DFT results

Compound  Symmetry  System  Method  Remark  Result  observed
Sc5BiSe4  Immm  neutral Sc vacancy (site 3 of 3), 30 atoms/cell  DFT (LDA)  -  DOS near EF (about ±0.4 eV) 0.552 states/eV per atom  -
scheelite-type yttrium orthovanadate  I41/a  W dopant on a vanadium site, sublattice concentration 1/4  PBEsol+U  -  total magnetization of the cell 1 Bohr magnetons; largest atomic spin magnetic moment 0.499 Bohr magnetons  -
V9Se8  P1  Cl dopant on a Se site (site 2 of 8), sublattice concentration 1/16  DFT-PBEsol  -  substitution energy 0.78 eV  -
BaAgBiTe3  P21/m  -  DFT-HSE06  -  theoretical electronic band gap 1.26 eV  -
(0 0 1) ZnInGa surface  C2/m  d_slab = 17.9 Å  DFT-r2SCAN  doubtful: it includes the strain energy of another functional's geometry  specific surface energy 0.76 J m-2  -
MnPd5As  P4/mmm  Si dopant on an As site, sublattice concentration 1/4  DFT-r2SCAN  -  DOS near EF (about ±0.4 eV) 0.327 states/eV per atom; spin polarization P close to the Fermi level 21.44 %; total magnetization of the cell 18.07 Bohr magnetons; largest atomic spin magnetic moment 4.330 Bohr magnetons  -
YSeO3F  P21/c  P dopant on an O site (3-fold site), sublattice concentration 1/12  HISS  -  theoretical largest gap near EF 2.635 eV; theoretical gap between the highest occupied and lowest unoccupied levels 2.635 eV; total magnetization of the cell 1 Bohr magnetons  -
LaBi3  I4/mmm  (100) surface, 7.1 Å film  DFT-HSE06  doubtful  DOS near EF (about ±0.2 eV) 0.448 states/eV per atom  -
K2OsBr6  C2/m  (110) surface, 11.7 Å film  DFT-r2SCAN  -  conduction band minimum below the vacuum level 5.16 eV  -
NiC4N2H8O4  C2/m  -  rVV10  -  volume per atom 8.5 Å³/atom  volume 8.53 Å³/atom (293 K, diffraction)
güggenite (MgCu2O3)  -  N dopant on an O site (4-fold site), sublattice concentration 1/24  DFT-HSE06  -  DOS near EF (about ±0.4 eV) 0.192 states/eV per atom  -
Pd3As  P1  -  DFT-HSE06  -  DOS near EF (about ±0.4 eV) 0.317 states/eV per atom  -
Co3Pt2Cu3  Pmmm  neutral Pt vacancy (next to 4 Co and 8 Cu), 32 atoms/cell  DFT-PBEsol  -  DOS near EF (about ±0.4 eV) 1.150 states/eV per atom; spin polarization P close to the Fermi level -68.14 %; total magnetization of the cell 23.99 Bohr magnetons; largest atomic spin magnetic moment 1.829 Bohr magnetons  -
YMn6Ge6  P6/mmm  As dopant on a Ge site (site 2 of 3), 16.7% As substitution  DFT-HSE06  doubtful: it relaxed to a cell whose proportions differ from the given one's by over 8%  DOS near EF (about ±0.4 eV) 0.269 states/eV per atom; spin polarization P close to the Fermi level 13.30 %; total magnetization of the cell 23.94 Bohr magnetons; largest atomic spin magnetic moment 4.190 Bohr magnetons  -
2H-YCuO2  -  Mn dopant on an Y site, sublattice concentration 1/8  DFT-PBEsol  -  total magnetization of the cell 4 Bohr magnetons; largest atomic spin magnetic moment 3.442 Bohr magnetons  -
Ga2Al5PAs6  Cm  neutral P on the Ga site (next to 3 As and 1 P), 28 atoms per supercell, pure elements as reference  r2SCAN+D4  -  formation energy E_f 2.83 eV  -